DFT results

When MnFe5P in P4/mmm is calculated with PBEsol (remark: doubtful), the net spin moment is 0.67 μB per atom. When MgCN2 in R-3m (-0.5% biaxial strain in the (11-20) plane) is calculated with HSE06, the calculated lowest direct bandgap is 5.883 eV, the strain energy per atom is 0.581 meV per atom and the mean in-plane stress σ_∥ (positive = tensile) is -1.514 GPa. We ran SevenNet-l3i5 (machine-learned potential) on tetragonal ZrTiGe in I4/mmm, #139 and found that its G_VRH is 46.47 GPa, its polycrystalline Young's modulus (Hill) is 123.8 GPa, its elastic stiffness constant C11 is 162.2 GPa, its elastic stiffness constant C12 is 105.8 GPa, its elastic stiffness constant C13 is 92.15 GPa and its elastic stiffness constant C33 is 200.8 GPa. We ran PET-OMAD-S (machine-learned potential) on tetragonal Pt2CuAl in P4/mmm, #123 and found that its V/N is 13.6 Å³ per atom. We ran r2SCAN+rVV10 on cubic Mn3Pb in Pm-3m, #221 (remark: not the ground state) and found that its formation enthalpy is 0.15 eV/atom. We ran SevenNet-0 (machine-learned potential) on LiYPdGe in F-43m and found that its formation enthalpy is -0.73 eV/atom. We ran BEEF-vdW on trigonal zinc iodide (ZnI2) in P-3m1, #164 (remark: without LO-TO splitting) and found that its top zone-centre optical mode is 147 cm^-1. When rhombohedral Pt2NiCuAl2 in R3m, #160 is calculated with PBEsol+DMFT, the calculated electronic band gap is 0.00 eV. We ran rVV10 on As4Se3 in R-3m and found that its V/N is 24.0 Å³ per atom. When hexagonal ZrAuHg4 in P6/mmm, #191 is calculated with OFR2, the V/N is 20.6 Å³ per atom. When tetragonal SrCu2O4 in I4_1/a, #88 is calculated with HSE06, the calculated lowest direct bandgap is 2.318 eV. We ran r²SCAN on monoclinic Ba2SrAl2As4 in C2/m, #12 (at the lattice parameters of Ba2CaAl2As4) and found that its ⟨d_NN⟩ is 2.692 Å and its mean distance between the strontium site and the 10 closest atoms is 3.261 Å. We ran B3LYP on 3R-molybdenum ditelluride (-1.5% (0001) biaxial strain) and found that its calculated lowest direct bandgap is 2.088 eV. In the lab, unstrained MoTe2 (P63/mmc) shows a smallest direct gap of 1.03 eV (room-temperature photoluminescence). We ran r²SCAN on monoclinic Ba5MgS6 in C2/m, #12 and found that its lowest q = 0 optical phonon frequency ν_opt (minus sign if imaginary) is -64.86 cm^-1, its ε_∞ (isotropic average) is 4.583 and its directionally averaged long-wavelength refractive index is 2.141. When Y2PdCd in P4/mmm is calculated with PBEsol, the V/N is 22.9 Å³ per atom. We ran PBEsol on half-Heusler TiCoAs in F-43m (remark: doubtful) and found that its hole conductivity effective mass (directional harmonic mean) is 1.349 m_e. We ran LDA on trigonal KScCdF6 in P312, #149 (remark: doubtful) and found that its hole conductivity effective mass (directional harmonic mean) is 6.156 m_e. When triclinic GaPTe2Se2 in P1, #1 is calculated with LDA+SOC, the calculated lowest direct bandgap is 1.054 eV. We ran LAK on hexagonal ZrNbC in P-62m, #189 (remark: doubtful: it includes the strain energy of another functional's geometry) and found that its formation enthalpy is -0.07 eV/atom. We ran r2SCAN+D3(BJ) on Fe2Ta2Te5Se in Pm and found that its electronic density of states near the Fermi level (within about 0.4 eV) is 0.492 states/eV per atom, its spin polarisation near the Fermi level is -42.08 %, its highest Gamma-point phonon wavenumber of the calculated cell is 264.8 cm^-1, its largest on-site spin moment is 2.746 Bohr magnetons and its E_mix (ref. FeTaTe3 and FeTaSe3, both P21/m) is 7.497 meV per atom. We ran PET-OMat-S (machine-learned potential) on tetragonal Al3PAs2 in I-4m2, #119 and found that its bulk modulus B_0 is 72 GPa. When monoclinic ordered Cs0.75Rb0.25PbBr3 in Pm, #6 is calculated with r2SCAN-L, the CBM effective mass is 0.72 m_e. We ran PET-OMAD-S (machine-learned potential) on orthorhombic SrScAlTeSe3 in Aem2, #39 and found that its V/N is 28.4 Å³ per atom. We ran HSE06 on cubic double perovskite strontium aluminum niobate (+1% (001) biaxial strain) and found that its calculated lowest direct bandgap is 4.536 eV, its strain energy per atom is 2.246 meV per atom and its mean in-plane stress σ_∥ (positive = tensile) is 3.264 GPa. We ran PET-MAD-S 1.6 (machine-learned potential) on tetragonal Sr2Ir2CdSi in P4mm, #99 and found that its V/N is 24.7 Å³ per atom. We ran HSE06 on orthorhombic Mg2MnRuAl2 in Cmmm, #65 and found that its net spin moment is 0.60 μB per atom. When monoclinic zinc molybdate (ZnMoO4) in C2/c, #15 is calculated with PET-OMat-S (machine-learned potential) (remark: doubtful: the cell is unstable against strain in DFT), the G_VRH is 23.42 GPa, the polycrystalline Young's modulus (Hill) is 63.47 GPa, the Voigt-Reuss-Hill Poisson ratio ν_VRH is 0.355, the longitudinal acoustic velocity (polycrystalline average) is 4.499 km s⁻¹, the S-wave velocity of the polycrystalline material is 2.133 km s⁻¹ and the Debye temperature derived from elastic moduli is 311.1 K. When Mg3Hf3Ir3InGa2 in Imm2 is calculated with vdW-DF3-opt1 (remark: doubtful), the hole conductivity effective mass (directional harmonic mean) is 0.542 m_e. When tetragonal AuLi2PSe4 in I-42m, #121 is calculated with HSE06, the formation enthalpy is -0.58 eV/atom. We ran LDA on cubic SrMgAgBi in F-43m, #216 and found that its formation enthalpy is -0.36 eV/atom. We ran PET-OMAD-S+D3(BJ) (machine-learned potential) on orthorhombic Cs2TlCl3 in Immm, #71 (+0.75% (001) biaxial strain) and found that its lowest q = 0 optical phonon frequency ν_opt (minus sign if imaginary) is -50.16 cm^-1. We ran r²SCAN on cubic Mg3BeSe4 in P-43m, #215 and found that its CBM effective mass is 0.22 m_e.